Computed values

LDA gives Cu4IrNb [F-43m] a bulk modulus of 258 GPa. CAM-B3LYP predicts that HgCd2S2Te [Cm] has a calculated smallest direct gap of 3.456 eV. HSE06 predicts that Al2SnS [I-42d] has a volume of 24.7 Å³/atom. SevenNet-0 (machine-learned potential) predicts that VNb4TaC3 [Cm] has a bulk modulus of 209 GPa. PBEsol+SOC predicts that CoWZrSi2 [I-4m2] (+3% biaxial strain in the (001) plane) has a net moment of 0.16 μB/atom. rev-vdW-DF2 predicts that PbGe3Se6 [Pm] (+2.25% shear strain between [100] and [010]) (remark: doubtful: it relaxed to a cell whose proportions differ from the given one's by over 8%) has a density of states within about 0.2 eV of the Fermi level of 0.434 states/eV per atom, an energy relative to the unstrained cell of 0.566 meV/atom and a shear stress of 0.384 GPa. r2SCAN gives Ir3FeHf4 [I4/mmm] a net moment of 0.25 μB/atom. vdW-DF3-opt2 predicts that Ca2PbI6 [P-31m] has a lowest optical phonon at the zone centre (negative if imaginary) of 23.78 cm⁻¹. In experiments on unstrained BaSi2 (P-3m1), the volume is 25.20 Å³/atom (diffraction). WC gives trigonal barium disilicide (-1% uniaxial strain along [1-100]) a volume of 24.8 Å³/atom. MACE-MPA-0 (machine-learned potential) predicts that Zn3SeTe2 [C2/c] has a lowest optical phonon at the zone centre (negative if imaginary) of -39.52 cm⁻¹. PET-MAD-S 1.6 (machine-learned potential) predicts that Mg2AgAu3Cu10 [Cm] has a volume of 14.2 Å³/atom. BEEF-vdW gives TaZr4N4 [I4/m] (+2% biaxial strain in the (001) plane) a calculated band gap of 0.00 eV. r2SCAN gives sodium hexafluoroiridate(IV) (Na2IrF6) [P-31m] (at 15 GPa) a net moment of 0.11 μB/atom. r2SCAN predicts that WV2CrN4 [P-6m2] (-1.5% uniaxial strain along [0001]) has a mean transverse strain of 0.327 %. DD-r2SCANH gives C6Al2Cl10N2S4 [P-1] (at 1.5 GPa) a calculated smallest direct gap of 2.354 eV. rVV10 predicts that Pt5Yb [Cm] has a density of states within about 0.4 eV of the Fermi level of 3.029 states/eV per atom.